First-principles data

rigid-ion Morse (force field) predicts that Al<sub>2</sub>GeO<sub>5</sub> in Pnma has a G<sub>VRH</sub> of 77.50 GPa, an aggregate Young's modulus Y (VRH) of 200.7 GPa, a Voigt-Reuss-Hill Poisson ratio ν<sub>VRH</sub> of 0.295, a speed of sound (longitudinal, polycrystalline) of 8.126 km/s, a shear sound speed (polycrystalline) of 4.384 km/s and a Debye temperature from elastic constants of 662.5 K. PET-OMat-S (machine-learned potential) predicts that KMgBi in P4/nmm has a G<sub>VRH</sub> of 11.88 GPa, an aggregate Young's modulus Y (VRH) of 29.50 GPa, a C11 of 42.74 GPa, a C12 of 8.56 GPa, a C13 of 10.79 GPa and a C33 of 27.94 GPa. PET-MAD-S 1.6 (machine-learned potential) gives B2 CsBr a G<sub>VRH</sub> of 9.86 GPa, an aggregate Young's modulus Y (VRH) of 23.80 GPa, a C11 of 29.68 GPa, a C12 of 5.51 GPa, a C44 of 8.60 GPa and a Voigt-Reuss-Hill Poisson ratio ν<sub>VRH</sub> of 0.208. Experimentally, it has a shear modulus of 8.8 GPa, a Young's modulus of 22.39 GPa (CsCl structure, polycrystal, 298 K, Voigt-Reuss-Hill average of single-crystal constants, from single-crystal elastic constants), a C11 of 30 GPa (300 K), a C12 of 7.8 GPa (single crystal, 298 K, adiabatic), a C44 of 9.99 GPa (single crystal, 4.2 K) and a Poisson's ratio of 0.263 (298 K, adiabatic, Hill average of single-crystal elastic constants, ultrasonic). GGA-PBE gives BiSb in P2<sub>1</sub>/m a G<sub>VRH</sub> of 17.21 GPa and an aggregate Young's modulus Y (VRH) of 43.72 GPa. SevenNet-l3i5 (machine-learned potential) gives GdGa<sub>3</sub>O<sub>6</sub> in R3 a G<sub>VRH</sub> of 58.55 GPa, an aggregate Young's modulus Y (VRH) of 155.8 GPa, a C11 of 275.3 GPa, a C12 of 147.0 GPa, a C13 of 87.08 GPa and a C33 of 212.9 GPa. CHGNet 0.3.0 (machine-learned potential) gives face-centered cubic Au a G<sub>VRH</sub> of 7.72 GPa, an aggregate Young's modulus Y (VRH) of 22.63 GPa, a C11 of 115.3 GPa, a C12 of 103.4 GPa, a C44 of 9.18 GPa and a Voigt-Reuss-Hill Poisson ratio ν<sub>VRH</sub> of 0.465. Measurements on it find a shear modulus of 27.6 GPa (polycrystal, wire, torsional vibration), a Young's modulus of 80 GPa (fcc, 298 K), a C11 of 186 GPa (fcc), a C12 of 157 GPa (fcc), a C44 of 42 GPa (cubic, single crystal, 296.5 K) and a Poisson's ratio of 0.42 (fcc, as drawn). MACE-MPA-0 (machine-learned potential) predicts that Ge<sub>2</sub>SSe in R3m has a G<sub>VRH</sub> of 17.68 GPa, an aggregate Young's modulus Y (VRH) of 46.03 GPa, a Voigt-Reuss-Hill Poisson ratio ν<sub>VRH</sub> of 0.302, a speed of sound (longitudinal, polycrystalline) of 3.615 km/s, a shear sound speed (polycrystalline) of 1.925 km/s and a Debye temperature from elastic constants of 227.5 K. GGA-PBE gives wurtzite HgSe in P6<sub>3</sub>mc (lattice fixed to that of CdSe) a G<sub>VRH</sub> of 12.44 GPa, an aggregate Young's modulus Y (VRH) of 34.45 GPa, a C11 of 67.87 GPa, a C12 of 45.21 GPa, a C13 of 36.31 GPa and a C33 of 77.89 GPa. In experiments on unstrained HgSe (F-43m), the shear modulus is 14.8 GPa (isotropic average of measured elastic constants). MACE-MPA-0 (machine-learned potential) predicts that Sc<sub>2</sub>PdIn in F-43m has a G<sub>VRH</sub> of 24.82 GPa, an aggregate Young's modulus Y (VRH) of 67.65 GPa, a C11 of 94.12 GPa, a C12 of 76.15 GPa, a C44 of 47.58 GPa and a Voigt-Reuss-Hill Poisson ratio ν<sub>VRH</sub> of 0.363. SevenNet-0 (machine-learned potential) predicts that KRhIn in F-43m has a G<sub>VRH</sub> of 17.92 GPa, an aggregate Young's modulus Y (VRH) of 46.99 GPa, a C11 of 80.89 GPa, a C12 of 21.84 GPa, a C44 of 12.67 GPa and a Voigt-Reuss-Hill Poisson ratio ν<sub>VRH</sub> of 0.311. MACE-MPA-0 (machine-learned potential) gives Na2NiAs2 in Cmcm a G<sub>VRH</sub> of 13.92 GPa, an aggregate Young's modulus Y (VRH) of 36.00 GPa, a Voigt-Reuss-Hill Poisson ratio ν<sub>VRH</sub> of 0.293, a speed of sound (longitudinal, polycrystalline) of 3.525 km/s, a shear sound speed (polycrystalline) of 1.908 km/s and a Debye temperature from elastic constants of 225.9 K. SevenNet-0 (machine-learned potential) gives Ag2TaNbO6 in R-3 a G<sub>VRH</sub> of 53.47 GPa, an aggregate Young's modulus Y (VRH) of 144.8 GPa, a C11 of 248.4 GPa, a C12 of 114.3 GPa, a C13 of 132.3 GPa and a C33 of 232.0 GPa.